| formula | space group | system | lab value | theory | remark | result |
|---|---|---|---|---|---|---|
| ordered CaZn0.5Cd1.5GaAl | C2 | strained +0.75% in shear between [001] and [010] | - | SevenNet-0 (machine-learned potential) | - | energy difference ΔE with respect to the unstrained lattice 0.045 meV atom⁻¹; τ 0.088 GPa |
| SnZnCa | P6_3mc | - | - | LDA | without LO-TO splitting | highest-frequency Γ mode without LO–TO splitting 233 cm-1 |
| MgLiKS2 | I-4m2 | - | - | CAM-B3LYP | - | calculated Eg (direct) 7.360 eV |
| SnCuLa3Se7 | P6_3 | - | - | HSE06 | - | calculated Eg 2.26 eV |
| ZnBa2Te2F2 | P-4m2 | strained +3.38% in shear between [001] and [100] | - | GLLB-SC | - | calculated Eg (direct) 2.709 eV |
| AlCuY2 | P4/mmm | - | - | PBEsol | - | electronic density of states near the Fermi level (within about 0.2 eV) 0.705 states/eV per atom; mean Fermi velocity ⟨vF⟩ 3.257 10⁵ m/s; Hill shear modulus 39.10 GPa; VRH Young's modulus 99.32 GPa; C11 108.7 GPa; C12 46.66 GPa |
| NaPt2S3 | R-3m | - | - | LDA | - | direction-averaged hole mass mh (harmonic mean) 0.993 m_0 |
| TiSi3C4 | Pmm2 | - | - | SevenNet-l3i5 (machine-learned potential) | without LO-TO splitting | highest-frequency Γ mode without LO–TO splitting 806 cm-1 |
| VIrAl2 | P4/mmm | - | - | r2SCAN-L | - | electronic density of states near the Fermi level (within about 0.2 eV) 0.743 states/eV per atom; mean Fermi velocity ⟨vF⟩ 3.686 10⁵ m/s |
| GeSi11 | P3m1 | - | - | optB88-vdW | doubtful: it includes the strain energy of another functional's geometry | E_form 0.02 eV per atom |
| ordered HgS0.25Se0.5Te0.25 | P3m1 | - | - | PBEsol | - | bulk modulus B 49 GPa |
| Fr2ZnCdI6 | P-3m1 | - | - | r2SCAN | - | density ρ 5.355 g/cm^3; average nearest-neighbor distance ⟨dNN⟩ 3.154 Å; lattice parameter along the a axis 8.347 Å; cell length c 7.120 Å; mean bond length between the Cd site and its 6 nearest neighbours 2.987 Å |
| Pd3Eu2 | Immm | - | - | MACE-MPA-0 (machine-learned potential) | without LO-TO splitting | highest-frequency Γ mode without LO–TO splitting 172 cm-1 |
| Ni2V | Cmcm | - | Ni2V (Immm): volume = 11.57 Å³/atom (diffraction) | PBEsol | - | volume 11.1 Å^3/atom |
| Al5RhW4 | P4/m | - | - | PET-OMAD-S (machine-learned potential) | without LO-TO splitting | highest-frequency Γ mode without LO–TO splitting 389 cm-1 |
| Li4Be4AsP3 | Imm2 | - | - | PBEsol | without LO-TO splitting | highest-frequency Γ mode without LO–TO splitting 702 cm-1 |
| ZnSrP | C2/m | - | - | HSE06 | - | volume 23.9 Å^3/atom |
| L21 AlFeCo2 | - | [111] axis strained by +1.5%, remaining dimensions unchanged | - | r2SCAN | - | average nearest-neighbor distance ⟨dNN⟩ 2.454 Å; shortest Al–neighbor distance in the first coordination shell 2.455 Å; distance from Al to its farthest first-shell neighbor 2.485 Å |
| GaIn5P5As | Pmm2 | - | - | PBE0-1/3 | - | calculated Eg 2.39 eV |
| PtMoHf2 | Fm-3m | - | - | PET-OMAD-S (machine-learned potential) | - | isotropic aggregate VP 4.277 km s⁻¹; transverse elastic wave velocity in the polycrystal 2.250 km s⁻¹; Debye temperature ΘD from the average sound velocity 288.5 K |
| CaSrNCl | R-3m | - | - | HSE06 | - | calculated Eg 3.19 eV |
| MnCo2CuN | P4/mmm | - | - | r2SCAN | - | volume 10.8 Å^3/atom |
| Sr2N2Cl | C2/c | (001) plane strained biaxially by -3%, remaining dimensions unchanged | - | PBEsol | - | lowest q = 0 optical phonon frequency ν_opt (minus sign if imaginary) 91.80 cm-1 |
| NbAu3S3Te | R3m | - | - | r2SCAN | - | direction-averaged hole mass mh (harmonic mean) 0.472 m_0; maximum phonon frequency at Γ (simulation cell) 379.1 cm-1 |